DFT results

- Cu3TaTe3Se (space group R3m), -1.2% biaxial strain parallel to (10-10): PET-OMat-S+D3(BJ) (machine-learned potential) E(ε) − E(0) 1.523 meV atom⁻¹, direction-averaged in-plane stress σip (positive for tension) -0.918 GPa
- W2MoSi6 (space group C222), +2% biaxial strain parallel to (001): PBEsol E(ε) − E(0) 13.57 meV atom⁻¹, direction-averaged in-plane stress σip (positive for tension) 7.897 GPa
- Ba2ZrVS6 (space group P-3m1), -0.75% biaxial strain in the (11-20) plane: PBE calculated band gap 0.00 eV
- zinc blende nickel oxide: PBEsol magnetic moment 0.85 μ_B/atom
- antifluorite beryllium carbide, uniaxial [111] strain of -1.5%: WC mh* (harmonic average over directions) 0.312 mₑ
- L12 Pd3Fe (space group Pm-3m): SevenNet-l3i5 (machine-learned potential) shear modulus (VRH average) 70.26 GPa, VRH Young's modulus 187.2 GPa, c11 255.3 GPa, c12 152.1 GPa, c44 86.37 GPa, Poisson's ratio (Voigt–Reuss–Hill average) 0.333 [expt.: C11 = 206 GPa (L12 ordered (Cu3Au type), 80 K), C44 = 90 GPa (L12 ordered (Cu3Au type), 80 K)]
- rhombohedral germanium telluride, uniaxial [0001] strain of +1.2%: PBE lowest optical phonon frequency at Γ (imaginary shown as negative) 104.6 1/cm
- ScB2As3 (space group P-6m2), fixed AlB2As3 cell: PBE+D3(BJ) calculated band gap 0.00 eV
- Pb2SbAuTe5 (space group P3m1): PBEsol E_f -0.15 eV atom⁻¹
- MgAl2ZrO6 (space group Pmma), Pmma order with 67% unlike pairs: PBEsol mh* (harmonic average over directions) 1.176 mₑ, ΔE vs. Imm2 order -0.844 meV atom⁻¹
- Ba2HfS4 (space group I4/mmm), -1.5% biaxial strain parallel to (100): PBE unit cell dimension c 15.55 Å, D_calc 5.081 g/cm3, average nearest-neighbor distance ⟨dNN⟩ 2.647 Å, maximum first-shell Ba–neighbour separation r_max 3.513 Å, strain along the (100) plane normal 0.704 % [expt.: unstrained Ba2HfS4 (I4/mmm): a = 4.834, c = 15.842 Å (powder X-ray diffraction)]
- Li8SiGeO8 (space group Amm2): PBE calculated band gap 4.47 eV